Simulation summary

compound & space group & case & theory & remark & result & experimental value \\
\hline
Hf3Cu4Ge2 & P-62m, #189 & +3.6% [11-20] uniaxial strain, lateral dimensions fixed & r2SCAN & - & density of states within about 0.2 eV of the Fermi level 0.336 states/eV per atom; energy relative to the unstrained cell 13.53 meV/atom; uniaxial stress, positive in tension 7.713 GPa & - \\
Mn2AlB2 MAB phase & Cmmm, #65 & - & LDA & - & net magnetic moment 0.12 μB per atom & - \\
Na2MnC2O6 & P2_1/c, #14 & - & PBE+U & - & lattice constant a 5.939 Å; lattice constant b 8.285 Å; lattice constant c 6.570 Å; β of the conventional cell 117.4 ° & - \\
ZnO & P42/mnm & - & PBE & - & volume 13.0 Å³ per atom & ZnO (P63mc): volume = 11.90 Å³/atom (293 K, diffraction) \\
V3Mn3Sn2 & Pm & +1% uniaxial strain along [010] & PBE & doubtful & calculated band gap 0.00 eV & - \\
Mn2STe & R-3m, #166 & ε_[0001] = -2.4%, uniaxial & PBEsol & - & volume 17.7 Å³ per atom & - \\
Al3AsSb2 & P3m1, #156 & - & PBE & - & elastic constant C13 27.87 GPa; elastic constant C33 110.7 GPa; elastic constant C44 28.71 GPa & - \\
Ti3PtSi4 & P21/m & +1.2% uniaxial strain along [100] & PBE & - & volume 15.1 Å³ per atom & - \\
CdGa2As2 & Cmmm, #65 & - & r2SCAN+D3(BJ) & - & density 6.583 g/cm³; mean distance to the nearest neighbour 2.626 Å; lattice constant a 3.822 Å; lattice constant b 19.67 Å; lattice constant c 2.695 Å; mean distance from the As site to its 8 nearest neighbours 2.951 Å & - \\
wurtzite AlP & P6_3mc, #186 & - & PET-OMat-S (machine-learned potential) & - & volume 20.9 Å³ per atom & - \\
LiZnN & F-43m & - & PBEsol & - & volume 9.6 Å³ per atom & volume = 9.67 Å³/atom (diffraction) \\
MoSTe & P6_3mc, #186 & - & rev-vdW-DF2 & doubtful: it includes the strain energy of another functional's geometry & formation energy -0.55 eV per atom & - \\
Ga4TeSe2S & P3m1, #156 & ε_[11-20] = +1%, uniaxial & SevenNet-l3i5+D3(BJ) (machine-learned potential) & - & volume 25.5 Å³ per atom & - \\
InBPAs & R3m, #160 & - & PET-OMat-S+D3(BJ) (machine-learned potential) & - & bulk modulus 77 GPa & - \\
Co3AlB2 & P6_422, #181 & - & PBE & - & largest spin moment on one atom 0.330 μB & - \\
Ga4P3Sb & Amm2, #38 & ε_[100] = +1%, uniaxial & PET-OMAD-S (machine-learned potential) & - & volume 22.1 Å³ per atom & - \\